Q: What does GGA-PBEsol give for Mg3RuC4 (Immm, #71) (remark: without LO-TO splitting)?
A: The highest phonon wavenumber at q = 0 (without LO–TO splitting) is 1423 cm-1.

In experiments on unstrained Na3Sb (P63/mmc), the volume is 29.48 Å³/atom (diffraction).
Task: estimate the PET-OMAD-S (machine-learned potential) result for hexagonal Na3Sb (P63/mmc, #194) (under biaxial strain of -0.75% in the (0001) plane).
Answer: V/N 29 Å³/atom

Task: estimate the SevenNet-0 (machine-learned potential) result for ordered Ti0.5Zr0.5C (P4/mmm, #123) (cell parameters taken from TiTaC2).
Answer: elastic constant C44 109.4 GPa, Poisson's ratio (Hill) 0.258, polycrystalline longitudinal elastic wave velocity vl 9.278 km s⁻¹, transverse elastic wave velocity in the polycrystal 5.298 km s⁻¹ and Debye temperature derived from elastic moduli 793.9 K

In the lab, unstrained Au2P3 (C2/m) shows a volume of 18.77 Å³/atom (diffraction).
Q: What does GGA-PBEsol give for Au2P3 (C2/m, #12) (uniaxially strained by +4.5% along [001])?
A: The V/N is 19 Å³/atom.

Task: estimate the GGA-PBE result for HfZrNbN3 (Imm2, #44) (under biaxial strain of +1.6% in the (001) plane).
Answer: calculated band gap Eg 0.0 eV

Q: What does r²SCAN give for LaYAl2O6 (P4/mmm, #123)?
A: The V/N is 10 Å³/atom.

Q: What does PET-OMat-S+D3(BJ) (machine-learned potential) give for Al2SiO5 (C2/c, #15)?
A: The ΔE relative to P-1 is 66.73 meV atom⁻¹.

Q: What does PET-MAD-S 1.6+D3(BJ) (machine-learned potential) give for AlB7N8 (Cmm2)?
A: The V/N is 10 Å³/atom.